{"compound": "intermetallic LuAg2", "space_group": "I4/mmm", "method": "derived from r2SCAN, and from the RPA on the lowest face (on RPBE's orbitals, with r2SCAN's relaxation)", "product of shear modulus and interatomic spacing divided by the surface energy in the random phase approximation": 8.1}
{"compound": "calcium palladium zirconium oxide Ca23PdZr4O32", "space_group": "Cmmm", "method": "r2SCAN0", "mass density [g/cm3]": 3.70, "energy relative to the most stable decomposition products [meV atom⁻¹]": 35}
{"compound": "delafossite-type NdCuO2", "method": "r²SCAN", "mass density [g/cm3]": 5.78, "energy relative to the most stable decomposition products [meV atom⁻¹]": 38}
{"compound": "Ba2In2O5", "space_group": "Pbam", "method": "HSE", "calculated band-gap energy [eV]": 2.34, "experiment": "Ba2In2O5 (Ima2): optical gap = 2.94 eV (at an unstated temperature, by diffuse reflectance spectroscopy, on a polycrystal)"}
{"compound": "gadolinium telluride Gd4Te7", "space_group": "P2", "method": "r²SCAN", "bulk modulus B0 [GPa]": 55}
{"compound": "LaNiAsH(112) surface", "space_group": "P4/nmm", "system": "non-spin-polarized", "method": "r²SCAN", "E_surf [J/m^2]": 1.00}
{"compound": "Ta4Nb8O28ClF3", "space_group": "Cmmm", "method": "HSE", "enthalpy of formation [eV atom⁻¹]": -2.78}
{"compound": "europium hydride EuH", "space_group": "Fm-3m", "system": "(111) surface", "method": "r²SCAN", "E_surf [J/m^2]": 0.65}
{"compound": "intermetallic Ni2Pt7", "space_group": "P-31m", "method": "r²SCAN", "max. atomic moment [μB]": 1.25, "saturation magnetisation μ_0M_s [T]": 0.00, "abs(P(EF)) [%]": 0.00, "energy of the lowest non-ferromagnetic order relative to the ferromagnetic state [meV per magnetic atom]": -21}
{"compound": "BiSbTe3", "space_group": "R3m", "system": "interstitial Ni", "method": "r2SCAN+rVV10, against HSE06's band edges", "donor ionization energy ΔED from the conduction band edge [eV]": 0.58, "depth ΔE of the deepest defect level from the closer of Ec and Ev [eV]": 0.06}
{"compound": "CaSc2O4 (calcium scandate)", "space_group": "Pnma", "system": "(001) surface", "method": "r²SCAN", "VBM depth below vacuum [eV]": 5.97}
{"compound": "cesium magnesium chloride Cs3Mg2Cl7", "space_group": "I4/mmm", "method": "r2SCAN+rVV10", "bulk modulus B0 [GPa]": 29}
{"compound": "yttrium nickel indium germanide Y2NiInGe5", "space_group": "Amm2", "method": "r²SCAN", "total magnetic moment per atom [μB per atom]": 0.00}
{"compound": "α-lanthanum(III) sulfide", "method": "r²SCAN", "calculated min. direct gap [eV]": 1.18, "experiment": "La2S3 (γ, Th3P4-defect structure, I-43d): optical gap = 2.9 eV"}
{"compound": "monoclinic gadolinium molybdate", "method": "r2SCAN+U", "mass density [g/cm3]": 5.63, "energy relative to the most stable decomposition products [meV atom⁻¹]": -20, "experiment": "Gd2Mo3O12 (phase not stated): density = 4.58 g/cm³ (single crystal)"}
{"compound": "intermetallic Fe2Co3(110) surface", "space_group": "I4/mmm", "system": "slab: large", "method": "r²SCAN", "Ead of H using r²SCAN [eV]": -0.68}